| compound | space group | case | theory | remark | computed band gap [eV] | expt. |
|---|---|---|---|---|---|---|
| tetragonal La<sub>2</sub>PdGa intermetallic | P4/mmm, #123 | (110) facet, film thickness 7.7 Å | TASK | - | 0.0 | - |
| hexagonal RuNi<sub>2</sub>Cu intermetallic | P-6m2, #187 | (11-20) facet, film thickness 7.7 Å | HSE06 hybrid DFT | - | 0.0 | - |
| Cu2GeSe3 | Cmc21 | - | HSE06 hybrid DFT | - | 0.8 | Cu2GeSe3 (Imm2): band gap 0.78 eV (direct) |
| trigonal gallium aluminum nitride (GaAl<sub>2</sub>N<sub>3</sub>) | P31m, #157 | - | EV93 | - | 3.7 | GaAl2N3 (alloy, P63mc): band gap 4.87 eV (film, optical transmittance and reflectance) |
| cubic thallium tantalum fluoride (TlTaF<sub>6</sub>) | Fm-3m, #225 | (001) facet, film thickness 9.4 Å | HSE06 hybrid DFT | - | 7.0 | - |
| Mn2CoO6 | P-31m | sheet, 2 layers | r2SCAN meta-GGA | - | 0.7 | - |
| tetragonal CrCoPt<sub>2</sub> intermetallic | I4/mmm, #139 | - | optPBE-vdW | not the ground state | 0.0 | - |
| Ti3NbCo4Si4 | Pm | - | HSE06 hybrid DFT | - | 0.0 | - |
| NiTaO4 | I41md | - | GW (G0W0@r2SCAN) | - | 1.8 | - |
| monoclinic ordered Mg<sub>0.25</sub>Zn<sub>0.75</sub>S<sub>0.25</sub>Te<sub>0.75</sub> | Pm, #6 | - | TPSSh | - | 1.4 | - |
| tetragonal francium aluminum germanide (FrAlGe) | P4/nmm, #129 | - | HSE06 hybrid DFT | - | 0.0 | - |
| indium telluride (In<sub>2</sub>Te) | - | (100) slab, thickness ≈ 9 Å, Ag substituted for the outermost In | HSE06 hybrid DFT | - | 0.0 | - |
| monoclinic Ba<sub>2</sub>ZnNAs | P2<sub>1</sub>/m, #11 | (010) facet, film thickness 8.3 Å | HSE06 hybrid DFT | - | 1.3 | - |
| CaRuCuSi2 | I-4m2 | (100) surface, 11.9 Å film | DFT (PBEsol) | - | 0.0 | - |
| monoclinic TaNb<sub>11</sub> intermetallic | P2/m, #10 | - | r2SCAN meta-GGA | - | 0.0 | - |
| tetragonal iron silicide (Fe<sub>8</sub>Si) | I4/mmm, #139 | (101) facet, film thickness 9.3 Å | vdW-DF-cx | - | 0.0 | - |